rVV10 run on PrNi5 [P6/mmm, hexagonal] finished: cell volume per atom = 14.5 Å³ per atom; vs expt.: volume = 14.12 Å³/atom (diffraction)
optB88-vdW run on rock salt MnO [Fm-3m, cubic] finished: cell volume per atom = 10.8 Å³ per atom; vs expt.: volume = 10.97 Å³/atom (diffraction)
B3LYP run on CdSc2S4 [Fd-3m, cubic] finished: cell volume per atom = 23.1 Å³ per atom
rev-vdW-DF2 run on tetragonal perovskite PbTiO3 finished: cell volume per atom = 13.0 Å³ per atom; vs expt.: volume = 12.62 Å³/atom (298 K, diffraction)
MS2 run on Nd3Ga3Ge2O10S3 [P-62c, hexagonal] finished: cell volume per atom = 15.3 Å³ per atom
r²SCAN+rVV10 run on CoPt3 [Pm-3m, cubic] finished: cell volume per atom = 14.3 Å³ per atom; vs expt.: volume = 14.06 Å³/atom (diffraction)
GGA-PBE run on α-BiTaO4 finished: cell volume per atom = 14.4 Å³ per atom; vs expt.: volume = 13.72 Å³/atom (diffraction)
GGA-PBEsol run on Zr5Ge3 [P6_3/mcm, hexagonal] finished: cell volume per atom = 19.3 Å³ per atom
vdW-DF3-opt2 run on alpha-VIr [Cmmm] finished: cell volume per atom = 13.6 Å³ per atom; vs expt.: volume = 13.67 Å³/atom (diffraction)
r²SCAN+D4 run on Cd2SiO4 [Fddd] finished: cell volume per atom = 12.4 Å³ per atom
r²SCAN+D3 run on distorted-rutile NbO2 [I4_1/a, tetragonal] finished: cell volume per atom = 11.7 Å³ per atom; vs expt.: volume = 11.69 Å³/atom (diffraction)
GGA-PBE run on K2EuSiSe5 [P21/c] finished: cell volume per atom = 29.4 Å³ per atom; vs expt.: volume = 28.44 Å³/atom (171 K, diffraction)
AM05 run on Cs2W3O9(TeO3) [P6_3, hexagonal] finished: cell volume per atom = 16.5 Å³ per atom; vs expt.: volume = 16.03 Å³/atom (296 K, diffraction)
LDA run on La3S4 [I-43d] finished: cell volume per atom = 22.3 Å³ per atom; vs expt.: volume = 23.76 Å³/atom (diffraction)
revPBE run on CeSi [Pnma, orthorhombic] finished: cell volume per atom = 23.8 Å³ per atom; vs expt.: volume = 24.42 Å³/atom (diffraction)
SCAN run on wurtzite BeO finished: cell volume per atom = 6.8 Å³ per atom; vs expt.: volume = 6.90 Å³/atom (diffraction)
vdW-DF2 run on scheelite-type ZrGeO4 finished: cell volume per atom = 11.3 Å³ per atom; vs expt.: volume = 10.41 Å³/atom (diffraction)
GGA-PBE run on NiCO3 [R-3c, rhombohedral] finished: cell volume per atom = 9.2 Å³ per atom; vs expt.: volume = 8.98 Å³/atom (diffraction)
RPBE run on LuNi2B2C [I4/mmm, tetragonal] finished: cell volume per atom = 10.8 Å³ per atom
GGA-PBE run on BaSm2ZnO5 [Pnma, orthorhombic] finished: cell volume per atom = 14.9 Å³ per atom; vs expt.: volume = 14.66 Å³/atom (diffraction)
r²SCAN+rVV10 run on epsilon-CoSi finished: cell volume per atom = 10.5 Å³ per atom
AM05 run on LaIr3 [R-3m, rhombohedral] finished: cell volume per atom = 18.0 Å³ per atom
LDA run on beta-Nb3Br8 finished: cell volume per atom = 24.0 Å³ per atom; vs expt.: volume = 25.64 Å³/atom (diffraction)
B3LYP run on zircon-type HoVO4 finished: cell volume per atom = 13.4 Å³ per atom; vs expt.: volume = 13.30 Å³/atom (diffraction)
r²SCAN+D3 run on Ca4LaO(BO3)3 [Cm, monoclinic] finished: cell volume per atom = 12.8 Å³ per atom; vs expt.: volume = 13.01 Å³/atom (diffraction)
r²SCAN+D4 run on antifluorite Li2Se finished: cell volume per atom = 17.7 Å³ per atom; vs expt.: volume = 18.05 Å³/atom (diffraction)
rev-vdW-DF2 run on NdB4 [P4/mbm, tetragonal] finished: cell volume per atom = 10.7 Å³ per atom; vs expt.: volume = 10.56 Å³/atom (diffraction)
revPBE run on Ag8SiS6 [Pna21] (remark: it relaxed far from the starting structure) finished: cell volume per atom = 21.6 Å³ per atom; vs expt.: volume = 19.59 Å³/atom (diffraction)
B3LYP run on C15 LaPt2 finished: cell volume per atom = 20.9 Å³ per atom; vs expt.: volume = 19.58 Å³/atom (diffraction)
HSEsol run on KClO4 [Pnma] finished: cell volume per atom = 14.9 Å³ per atom; vs expt.: volume = 14.80 Å³/atom (120 K, diffraction)
AM05 run on Ba2BiInS5 [Cmc2_1, orthorhombic] finished: cell volume per atom = 27.0 Å³ per atom; vs expt.: volume = 27.36 Å³/atom (293 K, diffraction)
PBE0 run on SrCu2O2 [I41/amd] finished: cell volume per atom = 14.8 Å³ per atom